r2SCAN gives Cs2Na3LiP2 in Pm a highest zone-centre vibration of the computed cell of 311.1 cm⁻¹.
HISS gives Mo4Cu in I4/m, No. 87 a computed band gap of 0.00 eV.
HSEsol+SOC predicts that Mg2BeSe3 in Cc (on the lattice of Mg2BeS3) has a computed band gap of 3.25 eV.
HSE06 predicts that KCuSe in Cmcm, No. 63 has a volume of 28.7 Å³/atom. As measured, KCuSe (P63/mmc) has a volume of 24.06 Å³/atom (diffraction).
r2SCAN+rVV10 predicts that Al3P2As in P3m1, No. 156 (+0.75% uniaxial strain along [1-100]) has a computed band gap of 1.61 eV.
HSE06 gives Na2YSbO4 in P2/m, No. 10 a computed smallest direct gap of 2.659 eV, a hole mass (harmonic mean over directions) of 0.931 m_e, a shear modulus (Hill average) of 48.45 GPa, a Young's modulus (Hill average) of 122.5 GPa, a Poisson's ratio (Hill average) of 0.264 and a longitudinal speed of sound in a polycrystal of 5.642 km/s.
r2SCAN gives Nb3Ru in P4/mmm, No. 123 a density of states within about 0.4 eV of the Fermi level of 0.657 states/eV per atom and a highest zone-centre vibration of the computed cell of 252.6 cm⁻¹.
r2SCAN predicts that CdSe in R3m, No. 160 has a lowest optical phonon at the zone centre (negative if imaginary) of 21.32 cm⁻¹.
MACE-MPA-0 (machine-learned potential) gives RuRh4Al5 in P4/m, No. 83 a formation energy of -1.04 eV/atom.
HSE06 gives TiRhAl2 in P4mm, No. 99 a computed band gap of 0.00 eV.
PET-OMat-S (machine-learned potential) gives TaNi2 in Fd-3m, No. 227 a lowest optical phonon at the zone centre (negative if imaginary) of 81.51 cm⁻¹.
PBEsol gives CaAl2B2O7 in R32 a shear modulus (Hill average) of 34.39 GPa, a Young's modulus (Hill average) of 92.85 GPa, an elastic constant C11 of 191.8 GPa, an elastic constant C12 of 65.65 GPa and an elastic constant C13 of 61.78 GPa.